First-principles data

compound	symmetry	case	functional	remark	result	observed
strontium orthogermanate	P21/m	at 2 GPa	r2SCAN meta-GGA	-	mean electronic relative permittivity 3.118; long-wavelength refractive index (mean over directions) 1.766	-
CsBrF2	Pnnm	+0.5% biaxial strain in the (010) plane	DFT (PBEsol)	without LO-TO splitting	highest zone-center phonon frequency 450 cm⁻¹	-
KHO	Cmc21	-	G0W0+BSE	-	binding energy of the lowest direct exciton 1.027 eV; refractive index at 589 nm with excitons 1.589	KHO (P21/m): refractive index 1.486 (at 589 nm, least principal value)
gallium(III) antimonide	-	at 4 GPa	DFT (PBEsol)	without LO-TO splitting	highest zone-center phonon frequency 241 cm⁻¹	GaSb (zinc blende, F-43m) at ambient pressure: highest zone-centre phonon 225.6 cm⁻¹ (Raman scattering)
In2AsSb	R-3m	-	PET-OMAD-S (machine-learned potential)	-	formation energy -0.03 eV per atom	-
KIBr2	P63/mmc	-	MACE-MPA-0 (machine-learned potential)	-	volume 51.1 Å³ per atom	-
Fr2CuCl5	P4/mmm	-	DFT (PBEsol)	-	net magnetic moment 0.07 μB per atom	-
SnIn2Se4	R-3m	-	DFT-LDA	without LO-TO splitting	highest zone-center phonon frequency 195 cm⁻¹	-